[PET-MAD-S 1.6 (machine-learned potential)] Ti2MoNbRu4 [Pmmm, no. 47], -3.6% equibiaxial strain in (100): atomic volume = 14.5 Å^3/atom
[SevenNet-0 (machine-learned potential)] Ba2SrCaTi4O12 [I4/mmm, no. 139]: atomic volume = 12.6 Å^3/atom
[r²SCAN+rVV10] BiAlO3 [P4mm], at 2 GPa: atomic volume = 11.2 Å^3/atom
[PBE+D3] trigonal Se [P3_221, no. 154], +1.2% equibiaxial strain in (11-20): atomic volume = 25.9 Å^3/atom [experimental value: unstrained Se (P3221): volume = 27.10 Å³/atom (diffraction)]
[PET-OMat-S (machine-learned potential)] BaY2MnO5 [Immm], -1.6% uniaxial strain along [100]: atomic volume = 14.6 Å^3/atom
[PBE+D3] Cu [Fm-3m]: atomic volume = 11.5 Å^3/atom [experimental value: volume = 11.83 Å³/atom (diffraction)]
[rev-vdW-DF2] 1T-HfS2: atomic volume = 21.8 Å^3/atom
[GFN1-xTB (tight binding)] Bi8Te9 [R-3m, no. 166], +2% equibiaxial strain in (0001): atomic volume = 31.1 Å^3/atom [experimental value: unstrained Bi8Te9 (R-3m): volume = 34.02 Å³/atom (diffraction)]
[GGA-PBEsol] 24R-SiC, -3% equibiaxial strain in (0001): atomic volume = 9.8 Å^3/atom [experimental value: unstrained SiC (24-layer polytype, R3m): volume = 10.37 Å³/atom (diffraction)]
[GGA-PBEsol] Ga5P2As2Sb [Imm2]: atomic volume = 22.7 Å^3/atom
[r2SCAN meta-GGA] L12 Pt3In [Pm-3m]: atomic volume = 16.2 Å^3/atom [experimental value: volume = 15.86 Å³/atom (diffraction)]
[SevenNet-0 (machine-learned potential)] GdPtBi [P4_2/mmc, no. 131]: atomic volume = 26.7 Å^3/atom
[PET-OMAD-S (machine-learned potential)] SnC [P63mc]: atomic volume = 15.9 Å^3/atom
[PBE+U] EuCu5Sn [P63/mmc]: atomic volume = 16.6 Å^3/atom
[PET-MAD-S 1.6+D3(BJ) (machine-learned potential)] CdV2O6 [Fm-3m, no. 225]: atomic volume = 11.2 Å^3/atom [experimental value: CdV2O6 (C2/m): volume = 12.01 Å³/atom (diffraction)]
[GGA-PBE] NbFeSb half-Heusler: atomic volume = 17.6 Å^3/atom
[PET-OMat-S (machine-learned potential)] GePbCSn [Pmm2, no. 25]: atomic volume = 24.5 Å^3/atom
[rev-vdW-DF2] Ti2TaMoSe8 [Pmm2, no. 25], -1.2% equibiaxial strain in (010): atomic volume = 21.2 Å^3/atom
[r2SCAN meta-GGA] CuAu-ordered Ga0.5Al0.5N [P-4m2, no. 115]: atomic volume = 10.9 Å^3/atom
[GGA-PBE] CaF2 [P4_2/mnm, no. 136]: atomic volume = 16.4 Å^3/atom [experimental value: CaF2 (Fm-3m): volume = 13.59 Å³/atom (diffraction)]
[PET-OMat-S (machine-learned potential)] NaAs [F-43m, no. 216]: atomic volume = 39.6 Å^3/atom
[GGA-PBE] W6Ir5Pt [Pmm2, no. 25], pressurized to 10 GPa: atomic volume = 14.7 Å^3/atom
[GGA-PBE] ordered Si0.5Ge0.5 [R-3m, no. 166], -0.5% equibiaxial strain in (11-20): atomic volume = 21.9 Å^3/atom
[PBE+D4] BiSbS3 [R3m]: atomic volume = 24.5 Å^3/atom